Computed values

zinc-blende CdSe, +1.5% biaxial strain in the (111) plane by r²SCAN -> lattice parameter a 6.173 Å, density ρ 5.408 g/cm^3, mean nearest-neighbour (NN) spacing 2.664 Å, minimum distance from Cd to its nearest neighbors 2.664 Å, longest Cd–X distance (X = first-shell neighbor) 2.676 Å, relative change in the (111) interplanar spacing -1.345 %; vs expt.: unstrained CdSe (zincblende, F-43m): density = 5.74 g/cm³ (300 K); unstrained CdSe (β (cubic), F-43m): a = 6.05 Å
C1 Ge3 Pb1 Si3 in #38 by r²SCAN -> lattice parameter a 3.679 Å, lattice parameter b 8.295 Å, cell parameter along the c axis 10.09 Å, density ρ 5.621 g/cm^3, mean nearest-neighbour (NN) spacing 2.248 Å, minimum distance from Si to its nearest neighbors 1.948 Å
ordered In0.75Al0.25Sb0.75As0.25 in #8, -0.5% uniaxial strain along [100] by r²SCAN -> lattice parameter a 8.916 Å, lattice parameter b 8.981 Å, cell parameter along the c axis 7.737 Å, density ρ 5.306 g/cm^3, mean nearest-neighbour (NN) spacing 2.627 Å, minimum distance from As to its nearest neighbors 2.483 Å
Co-Pd compound Co5Pd in #164, at 15 GPa by r²SCAN -> lattice parameter a 2.500 Å, cell parameter along the c axis 12.10 Å, density ρ 10.16 g/cm^3, mean nearest-neighbour (NN) spacing 2.426 Å, minimum distance from Co to its nearest neighbors 2.404 Å, longest Co–X distance (X = first-shell neighbor) 2.601 Å
Al3 As2 Sb1 in #119, at 4 GPa by r²SCAN -> lattice parameter a 4.064 Å, cell parameter along the c axis 17.21 Å, density ρ 4.119 g/cm^3, mean nearest-neighbour (NN) spacing 2.465 Å, minimum distance from As to its nearest neighbors 2.440 Å, longest As–X distance (X = first-shell neighbor) 2.443 Å
TiIr in Cmmm by r²SCAN -> lattice parameter a 5.937 Å, lattice parameter b 6.844 Å, cell parameter along the c axis 2.923 Å, density ρ 13.43 g/cm^3, mean nearest-neighbour (NN) spacing 2.656 Å, mean nearest-neighbour (NN) distance of titanium for a coordination number of 14 2.876 Å
Al2 As5 B2 Ga1 in #44 by r²SCAN -> lattice parameter a 3.724 Å, lattice parameter b 3.732 Å, cell parameter along the c axis 27.24 Å, density ρ 4.561 g/cm^3, mean nearest-neighbour (NN) spacing 2.288 Å
Ti7MnGe4 in C2/m, -0.8% biaxial strain in the (001) plane by GGA-PBEsol -> lattice parameter a 5.038 Å, lattice parameter b 13.97 Å, cell parameter along the c axis 5.107 Å, density ρ 6.307 g/cm^3, mean nearest-neighbour (NN) spacing 2.536 Å, minimum distance from Mn to its nearest neighbors 2.513 Å
tantalum silicide (Ta2Si) in #140, +2.4% biaxial strain in the (110) plane by r²SCAN -> lattice parameter a 6.196 Å, cell parameter along the c axis 5.165 Å, density ρ 13.07 g/cm^3, mean nearest-neighbour (NN) spacing 2.629 Å, minimum distance from Ta to its nearest neighbors 2.625 Å, longest Ta–X distance (X = first-shell neighbor) 3.339 Å; vs expt.: unstrained Ta2Si (C16, I4/mcm): density = 13.5 g/cm³; unstrained Ta2Si (tetragonal, I4/mcm): a = 6.157 Å
barium indium hydride (BaIn2H2) in #164 by GGA-PBEsol -> lattice parameter a 4.866 Å, cell parameter along the c axis 4.899 Å
zinc-blende ZnS in F-43m by r²SCAN -> lattice parameter a 5.387 Å, density ρ 4.141 g/cm^3, mean nearest-neighbour (NN) spacing 2.333 Å, minimum distance from Zn to its nearest neighbors 2.333 Å, longest Zn–X distance (X = first-shell neighbor) 2.333 Å; vs expt.: a = 5.409 Å (sphalerite (zinc blende)), density = 4.1 g/cm³ (β (cubic), theoretical density)
hafnium palladium silicide (Hf2PdSi2) in #71 by r²SCAN -> lattice parameter a 3.790 Å, lattice parameter b 5.374 Å, cell parameter along the c axis 8.091 Å, density ρ 10.47 g/cm^3, mean nearest-neighbour (NN) spacing 2.534 Å, mean nearest-neighbour (NN) distance of hafnium for a coordination number of 15 3.064 Å
indium gallium aluminum nitride (InGa2Al3N6) in #156 by r²SCAN -> lattice parameter a 3.195 Å, cell parameter along the c axis 15.67 Å, density ρ 5.025 g/cm^3, mean nearest-neighbour (NN) spacing 1.920 Å
mercury chloride (HgCl3) in #5 by GGA-PBEsol (remark: doubtful) -> lattice parameter a 11.05 Å, lattice parameter b 6.353 Å, cell parameter along the c axis 8.137 Å, angle between the a and c axes of the conventional cell 118.3 °
Rb2VCl3F in Immm, +0.8% uniaxial strain along [001] by HSE06 (remark: not the ground state) -> lattice parameter a 4.223 Å, lattice parameter b 5.097 Å, cell parameter along the c axis 16.83 Å, density ρ 3.183 g/cm^3, mean nearest-neighbour (NN) spacing 2.620 Å, minimum distance from F to its nearest neighbors 2.111 Å
rhodium copper telluride (RhCuTe4) in #10, at 4 GPa by r²SCAN -> lattice parameter a 5.173 Å, lattice parameter b 3.936 Å, cell parameter along the c axis 6.915 Å, density ρ 7.983 g/cm^3, mean nearest-neighbour (NN) spacing 2.604 Å, minimum distance from Te to its nearest neighbors 2.572 Å